PBE+D3(BJ) predicts that a two-dimensional (2D) nanosheet of PtPBr (P3m1) (layer number N = 1) (remark: doubtful) has an ionization potential of 5.5 eV.

PBEsol predicts that the (110) surface of CaHF (F-43m) (9.7 Å film) has an ionization potential of 4.8 eV.

PBEsol gives the SnPb₂Se₂Te (100) surface (Immm) (8.7 Å thick film) an ionization potential of 4.2 eV.

PBE gives the (11-20) surface of PdHfO3 (R-3) (8.2 Å film) (remark: doubtful: the cells may differ in a second way, such as a distortion that only some of them made, so their differences needn't come from the stated change) an ionization potential of 5.8 eV.

PBEsol gives a film, in (110) orientation, of Cd₂As₂O₇ (thickness ≈ 11 Å, S substituted for the outermost O) an ionization potential of 6.8 eV.

PBE+D3(BJ) gives the (11-20) surface of GeSiCSn (P3m1) (3.7 Å film) an ionization potential of 4.7 eV.

PBE+D3 predicts that the (010) surface of monoclinic NaOH (P21/m) (8.4 Å film) has an ionization potential of 4.0 eV.

Experiment gives WS2 (R3m) an ionisation energy of 5.74 eV (film, 1 layer). PW91 predicts that a two-dimensional (2D) nanosheet of tungstenite (WS₂) (P6₃/mmc) (layer count 3) has an ionization potential of 5.3 eV.

PBEsol predicts that a film, in (110) orientation, of BSb (≈8-Å-thick layer) has an ionization potential of 4.8 eV.

r²SCAN+D3(BJ) gives a two-dimensional (2D) nanosheet of CaH₂O₂ (P3̄m1) (layer count 3) an ionization potential of 5.1 eV.

PBEsol predicts that the ordered Sn₀.₄Ge₀.₆S₀.₄Te₀.₆ (010) surface (Cm) (4.1 Å thick film) has an ionization potential of 4.8 eV.

revPBE+D3(BJ) gives the CuGaPCl (112̄0) surface (R3m) (5.8 Å thick film) an ionization potential of 5.2 eV.

PBE gives the ordered Sn₀.₅Ge₀.₅ (112̄0) surface (R3̄m) (4.4 Å layer with hydrogen surface passivation) an ionization potential of 5.0 eV.

PBEsol predicts that the GePb₃C₃Sn (112̄0) surface (P3m1) (9.9 Å thick film) has an ionization potential of 4.6 eV.

HSE06@PBE gives a (10-10) film of InAs (about 8 Å thick, with N for the outermost As) an ionization potential of 5.1 eV.

LDA gives a two-dimensional (2D) nanosheet of ordered CrCl₁.₅Br₁.₅ (remark: doubtful) an ionization potential of 6.2 eV.